Q: What does GGA-PBEsol give for SrNb2O6 (Pbam, no. 55)?
A: The calculated energy gap is 2.62 eV.
As measured, SrNb2O6 (P21/c) has a band gap of 4.18 eV (powder, UV-vis diffuse reflectance absorption edge).

Task: estimate the GGA-PBEsol result for the (110) facet of Sc8AgGa2 (C2/m, no. 12) (film 8.9 angstroms in thickness).
Answer: calculated energy gap 0.00 eV

Q: What does OFR2 give for PdPtNi2Si4 (Pm, no. 6)?
A: The calculated energy gap is 0.00 eV.

Task: estimate the r²SCAN result for SrZn2Al2 (I4/mmm, no. 139).
Answer: calculated energy gap 0.00 eV

Task: estimate the HSE06+D3 result for TiSe3 (P21/m, no. 11).
Answer: calculated energy gap 0.63 eV

Q: What does HISS+SOC give for the (100) facet of CsGaH4 (Pnma, no. 62) (film 4.9 angstroms in thickness) (remark: doubtful: the cells may differ in a second way, such as a distortion that only some of them made, so their differences needn't come from the stated change)?
A: The calculated energy gap is 6.44 eV.

Task: estimate the GGA-PBEsol result for the (010) surface of Y2Cu2Ga (C2/c) (10.8 Å film).
Answer: calculated energy gap 0.00 eV

Task: estimate the HSE06@PBE result for a sheet of CdCl2 (R-3m, no. 166) (N = 5 layers).
Answer: calculated energy gap 4.91 eV
Experiment gives bulk CdCl2 (R-3m) a band gap of 6.4 eV (single crystal, near-normal-incidence reflectance).

Q: What does HISS give for the (010) surface of Ba2Se3 (P-1) (9.8 Å film)?
A: The calculated energy gap is 2.91 eV.

Task: estimate the r2SCAN+rVV10 result for the (100) facet of BaAuNiSn2 (P4/nmm, no. 129) (film 9.4 angstroms in thickness).
Answer: calculated energy gap 0.00 eV

Task: estimate the HSE result for the (010) facet of Pb2SnS3 (Pmmn, no. 59) (film 18.6 angstroms in thickness).
Answer: calculated energy gap 1.62 eV

Q: What does DD-RSH-CAM give for YCuSe2 (P3m1, no. 156)?
A: The calculated energy gap is 2.22 eV.

Q: What does HSE give for the (001) facet of orthorhombic KCN (Pmmn, no. 59) (film 21.1 angstroms in thickness)?
A: The calculated energy gap is 6.33 eV.

Task: estimate the HSE result for Mo3GeSi5 (Imm2, no. 44).
Answer: calculated energy gap 0.00 eV

Task: estimate the HISS result for the (11-20) facet of HfTi2SiC4 (P3m1, no. 156) (film 8.4 angstroms in thickness).
Answer: calculated energy gap 1.71 eV

Task: estimate the HSE result for a (110) film of Nb4VC5 (about 9 Å thick ({321} on the underlying cubic axes), with Mo for the outermost Nb).
Answer: calculated energy gap 0.00 eV